According to MACE-MPA-0 (machine-learned potential), AlNb15 [Pm-3m] has a frequency of the lowest Γ-point optical mode (negative values denote imaginary frequencies) of 97.32 cm-1. At the HSE06 level, Au2Pd6Cr [C2/m] (remark: not the ground state) shows an E_form of -0.19 eV atom⁻¹. At the PET-OMat-S (machine-learned potential) level, AuNb [P4/mmm] shows an E_form of -0.13 eV atom⁻¹. At the PBEsol level, Zn3HgBeSe5 [C222] (ordered, space group C2, 40% unlike pairs) (remark: doubtful: it relaxed to a cell whose proportions differ from the given one's by over 8%) shows an energy difference ΔE with respect to the Imm2 arrangement having 40% dissimilar-atom pairs of 1.763 meV atom⁻¹. According to r2SCAN+D3(BJ), copper(I) telluride [Cmcm] (+2% biaxial strain parallel to (010)) has a longest Te bond length in the first coordination shell of 2.546 angstrom and an out-of-plane strain normal to (010) of -2.088 %. According to r2SCAN, Au3Mn [I4/mmm] (remark: not the ground state) has a magnetic moment per atom of 1.15 μ_B/atom. At the PBEsol level, Li3Mg [Pm-3m] shows a density of states within about 0.2 eV of the Fermi energy of 0.471 states/eV per atom. At the r2SCAN level, a free-standing 2D crystal of Sn2TiSe6 (+2% in-plane biaxial strain) shows a conduction band minimum below the vacuum level of 5.81 eV. According to HSE06, HgCu2SiS4 [I-42m] has a cell volume per atom of 19.5 Å3/atom. At the HSE06 level, SnTiBa2O6 [Fm-3m] shows a lattice parameter along the a axis of 5.728 angstrom, a c-axis lattice parameter of 8.101 angstrom, a density of 6.713 g/cm^3 and an avg. NN distance rNN of 2.163 angstrom. According to r2SCAN, Ru3Co2Rh3 [Pmm2] has a longest Co bond length in the first coordination shell of 2.698 angstrom. At the PBEsol level, Nb4GeC3 [P63/mmc] shows a density of states within about 0.4 eV of the Fermi energy of 0.411 states/eV per atom. In the lab, HgO (Imm2) shows a volume of 16.13 Å³/atom (diffraction). According to SevenNet-l3i5 (machine-learned potential), HgO [R3m] has a cell volume per atom of 18.2 Å3/atom. According to SevenNet-0 (machine-learned potential), FeSc2Mg [P4/mmm] (-2% biaxial strain parallel to (001)) has a cell volume per atom of 19.5 Å3/atom. Experiment gives C9H7N3OS (P-1) a volume of 10.97 Å³/atom (298 K, diffraction). According to SevenNet-0+D3(BJ) (machine-learned potential), C9H7N3OS [P-1] has a cell volume per atom of 10.7 Å3/atom. At the PBEsol level, Fe3Co2Ni7 [C2] (+2% biaxial strain in the (001) plane) shows a density of states within about 0.4 eV of the Fermi energy of 0.858 states/eV per atom, a spin polarization around the Fermi energy of -52.51 %, a highest spin moment of any atom of 2.793 μB, a strain energy Es of 11.71 meV atom⁻¹ and a direction-averaged in-plane stress σip (positive for tension) of 8.439 GPa.